Calculated properties

We ran r2SCAN on Mg4Ru2CuAg in P4/mmm (3 + 3 superlattice) and found that its enthalpy of formation is -0.02 eV/atom.
When ZrTaSiGe$_3$ in Pmm2, no. 25 (SL with (m, n) = (1, 1)) is calculated with PBEsol, the V/N is 16.4 Å^3/atom.
We ran PBEsol on Ti4CrWAl2Ga2 in Pm (4 + 4 superlattice) and found that its enthalpy of formation is -0.22 eV/atom.
When an isolated sheet of PbZnSe$_2$ is calculated with rev-vdW-DF2, the enthalpy of formation is -0.33 eV/atom.
Experiment gives InAs (wurtzite, P63mc) a band gap of 0.48 eV (nanostructure, 10 K, polarized photocurrent spectroscopy). When 2H-InAs is calculated with WC, the calculated energy band gap is 0.00 eV.
We ran optB88-vdW on TaNbPt$_2$Se$_6$Te$_2$ in P3m1, no. 156 (SL with (m, n) = (1, 1)) and found that its near-Fermi-level density of states (DOS, window half-width ≈ 0.4 eV) is 0.358 states/eV per atom.
When MnPd$_2$Si in Cmcm, no. 63 is calculated with MACE-MPA-0 (machine-learned potential) (remark: doubtful: it relaxed to a cell whose proportions differ from the given one's by over 8%), the bulk modulus B is 125 GPa.
When SiSSe in C2/m is calculated with PET-OMat-S+D3(BJ) (machine-learned potential), the V/N is 25.5 Å^3/atom.
We ran PET-OMat-S (machine-learned potential) on Ca$_2$MgH$_6$ in P$\bar{3}$m1, no. 164 and found that its enthalpy of formation is -0.42 eV/atom.
When YGaSi$_2$ in P4/mmm, no. 123 is calculated with LDA, the near-Fermi-level density of states (DOS, window half-width ≈ 0.4 eV) is 0.392 states/eV per atom.
We ran HSE06 on Ta$_2$MoFe in P4/mmm, no. 123 and found that its calculated energy band gap is 0.00 eV.
We ran SevenNet-l3i5 (machine-learned potential) on LaDyCo4B2C2 in Amm2 (1 + 1 superlattice) (remark: not the ground state) and found that its enthalpy of formation is -0.38 eV/atom.
We ran r2SCAN on InGaP2 in P3m1 (2 + 2 superlattice) and found that its bulk modulus B is 75 GPa.
When Mg$_4$Y$_6$AlZn in P2/c, no. 13 (SL with (m, n) = (2, 2)) is calculated with PBEsol, the V/N is 24.9 Å^3/atom.
When BeCu2SiSe2S2 in Amm2 (3 + 3 superlattice) is calculated with PET-MAD-S 1.6 (machine-learned potential), the enthalpy of formation is -0.56 eV/atom.
When an isolated sheet of ZrSeHI is calculated with LDA, the calculated minimum direct band gap is 1.858 eV.
We ran HSE06 on CsLaS$_2$ in R$\bar{3}$m, no. 166 and found that its calculated energy band gap is 3.32 eV.
When ZrTiIr4Cu2 in P4/mmm (1 + 1 superlattice) is calculated with vdW-DF-cx (remark: doubtful: it includes the strain energy of another functional's geometry), the enthalpy of formation is -0.55 eV/atom.
We ran MS0 on Ir$_3$Ni$_2$ in R$\bar{3}$m, no. 166 and found that its near-Fermi-level density of states (DOS, window half-width ≈ 0.4 eV) is 0.815 states/eV per atom, its near-E$_F$ spin polarization is 8.07 % and its maximum local spin moment is 0.851 μB.
When Ba3STeSe in No. 13 (superlattice period 2 + 2) is calculated with PET-OMAD-S (machine-learned potential), the Voigt–Reuss–Hill shear modulus is 20.74 GPa, the VRH Young's modulus is 52.47 GPa, the Poisson's ratio (Voigt–Reuss–Hill average) is 0.265, the longitudinal wave speed c$_L$ in a polycrystal is 3.610 km/s, the aggregate shear-wave velocity V$_S$ is 2.041 km/s and the Debye temperature from elastic constants is 204.4 K.
We ran MACE-MPA-0 (machine-learned potential) on Y$_2$InGaC$_2$O$_2$ in P3m1, no. 156 (SL with (m, n) = (1, 1)) and found that its V/N is 15.2 Å^3/atom.
When TaSeS in R$\bar{3}$m, no. 166 (SL with (m, n) = (4, 4)) is calculated with LDA, the near-Fermi-level density of states (DOS, window half-width ≈ 0.4 eV) is 0.494 states/eV per atom.
We ran PBEsol on Rh$_2$Ag in P$\bar{3}$m1, no. 164 and found that its V/N is 14.5 Å^3/atom.
When La$_4$GePTe$_2$ in Cmmm, no. 65 is calculated with PET-MAD-S 1.6 (machine-learned potential), the bulk modulus B is 52 GPa.